DFT results

In the lab, OsB2 (orthorhombic, Pmmn) shows a density of 12.83 g/cm³ (theoretical density).
Q: What does rev-vdW-DF2 give for osmium diboride (OsB2) in P6_3/mmc?
A: The density is 12.90 g/cm³, the energy above competing phases is 7 meV/atom and the states at Fermi level is 0.35 per eV per atom.

Task: estimate the DFT-r2SCAN result for Ba3Ru2TaO9 in P6_3/mmc.
Answer: density 7.68 g/cm³, energy above competing phases -1 meV/atom, cohesive energy 6.01 eV/atom and states at Fermi level 0.24 per eV per atom

Q: What does DFT-r2SCAN give for GaV3O9 in C2/c?
A: The bulk modulus is 44 GPa.

Q: What does DFT-r2SCAN give for Zr2N2Po in P6_3/mmc?
A: The density is 8.00 g/cm³, the energy above competing phases is 53 meV/atom, the cohesive energy is 6.13 eV/atom and the states at Fermi level is 0.17 per eV per atom.

Task: estimate the DFT-r2SCAN result for ZrCuSn in Pnma.
Answer: resistivity at 300 K of a square wire 8 nm wide in r2SCAN 31.9 μΩ cm

Task: estimate the r²SCAN+rVV10 result for sulvanite-type Cu3TaSe4 in P-43m.
Answer: density 6.45 g/cm³, energy above competing phases -67 meV/atom and cohesive energy 4.51 eV/atom

Q: What does DFT-r2SCAN give for LiMgIn in Cmcm?
A: The magnetic moment is 0.0 μB/atom.

Measurements on BaCrO4 (Pnma) find a density of 4.5 g/cm³ (288 K, printed as specific gravity).
Q: What does r²SCAN+U give for hashemite (barium chromate) (without spin polarization)?
A: The density is 4.55 g/cm³.

Task: estimate the Boltzmann equation in the hybrid HSE06 result for nickel(II) sulfate (NiSO4) in Cmcm.
Answer: share of the lattice thermal conductivity that is tunnelling between modes at 300 K by the Boltzmann equation in HSE06 3.07 % and mean width of the phonons, as a share of their frequency, at 300 K by the Boltzmann equation in HSE06 1.56 %

Q: What does DFT-r2SCAN give for silicon disulfide (SiS2) in Fd-3m?
A: The shear modulus is 56 GPa and the Young's modulus is 134 GPa.

Q: What does PBEsol+U+V give for Ag11V6O26 in P-1 (element: Ag)?
A: The mean U by linear response is 8.26 eV, the mean V to the ligands by linear response is 1.28 eV and the d share of the valence-band top by PBEsol+U+V is 25 %.

When LuP3O9 (R-3) is measured, the volume is 14.67 Å³/atom (100 K, diffraction).
Task: estimate the r²SCAN+rVV10 result for lutetium metaphosphate (LuP3O9) in Cc.
Answer: volume 14 Å³/atom

Q: What does DFT-r2SCAN give for HfNi4As2 in P4_2/mnm?
A: The formation energy is -0.5 eV/atom.

Task: estimate the DFT-r2SCAN result for CuInSiS4 in I-4.
Answer: shear modulus 24 GPa and Young's modulus 61 GPa

Task: estimate the phonons alone in r²SCAN, at 300 K result for Nb3Ge2 in P4/mbm.
Answer: mean free path of electrons at 300 K in r2SCAN, with any correction for spin-orbit coupling 2.7 nm and phonon-limited resistivity at 300 K in r2SCAN, with any correction for spin-orbit coupling 63.89 μΩ cm

Q: What does DFT-r2SCAN give for HfZn2Ga in P4/mmm?
A: The formation energy is -0.4 eV/atom.

Task: estimate the ensemble Monte Carlo (on r²SCAN's valleys corrected by HSE06) result for Mg2CdZn2Se5 in Imm2.
Answer: mean velocity of electrons over their first 50 nm at 100 kV/cm 2.73 10⁷ cm/s and drift velocity of electrons at 100 kV/cm 1.22 10⁷ cm/s

Task: estimate the r²SCAN+U result for the (010) surface of wolframite-type MnMoO4 in P2/c.
Answer: surface energy 0.5 J/m2

Task: estimate the r²SCANh result for BeHgGe2As4 in I-4.
Answer: computed least direct gap 0.95 eV, computed band gap with spin-orbit coupling 0.82 eV, density 6.11 g/cm³ and energy above competing phases 52 meV/atom

Measurements on MnSn(BO3)2 (R-3) find a saturation moment per atom of 0.502 μB (powder, in a saturating field, 1.8 K, saturation magnetization in fields up to 14 T).
Task: estimate the r²SCAN+U result for dolomite-type MnSn(BO3)2.
Answer: largest atomic moment 4.33 μB, magnetisation 0.00 T and lead of parallel spins over the best other order -1 meV per magnetic atom

Task: estimate the DFT-r2SCAN result for Cu4Al in P2_13.
Answer: volume 12 Å³/atom

Q: What does anisotropic Eliashberg theory in r²SCAN give for Y2SCl2 in R-3m?
A: The superconducting temperature by anisotropic Eliashberg theory in r2SCAN, with any correction for spin-orbit coupling is 4.2 K.

Q: What does r²SCAN+rVV10 give for AlGe2Bi in Cc?
A: The bulk modulus is 56 GPa.

Q: What does r²SCANh give for Cs2Mg3Te4 in Ibam?
A: The magnetic moment is 0.0 μB/atom.